{"formula": "Ag7Au3", "sg": "C2/m", "xc": "r²SCAN", "bulk modulus [GPa]": 118}
{"formula": "Fe4Ni7Rh", "sg": "P-1", "xc": "r²SCAN", "bulk modulus [GPa]": 200}
{"formula": "Au3Zn", "sg": "I4/mmm", "xc": "r²SCAN", "bulk modulus [GPa]": 146}
{"formula": "BaLaAuSe3", "sg": "P2_1/m", "xc": "r2SCAN+rVV10", "bulk modulus [GPa]": 46}
{"formula": "Pd6CuIn5", "sg": "Immm", "xc": "r²SCAN", "bulk modulus [GPa]": 137}
{"formula": "Ruddlesden-Popper Sr2MnO4", "xc": "r2SCAN+U", "bulk modulus [GPa]": 138, "expt.": "bulk modulus = 129 GPa (layered perovskite, quoted from earlier high-pressure experiment)"}
{"formula": "MoCo3Ga2", "sg": "P4/mmm", "xc": "r²SCAN", "bulk modulus [GPa]": 173}
{"formula": "magnesium sulfide", "sg": "P4_2/mnm", "xc": "r²SCAN", "bulk modulus [GPa]": 54, "expt.": "MgS (Fm-3m): bulk modulus = 78.9 GPa (powder, high-pressure equation of state)"}
{"formula": "C16H15AgN4O3S", "sg": "P-1", "xc": "r2SCAN+rVV10", "bulk modulus [GPa]": 12}
{"formula": "BaPtCuBi2", "sg": "P2_1/m", "xc": "r2SCAN+rVV10", "bulk modulus [GPa]": 70}
{"formula": "Ti2Co3Ga", "sg": "P-3m1", "xc": "r²SCAN", "bulk modulus [GPa]": 178}
{"formula": "Mn3B4", "sg": "Immm", "xc": "r²SCAN", "bulk modulus [GPa]": 244}
{"formula": "Hf5In", "sg": "Cmmm", "xc": "r²SCAN", "bulk modulus [GPa]": 106}
{"formula": "ScZrSe", "sg": "Cmcm", "xc": "r²SCAN", "bulk modulus [GPa]": 89}
{"formula": "Ca2RhIrN2", "sg": "Pmmm", "xc": "r²SCAN", "bulk modulus [GPa]": 109}
{"formula": "MnNi3Ga", "sg": "C2/c", "xc": "r²SCAN", "bulk modulus [GPa]": 174}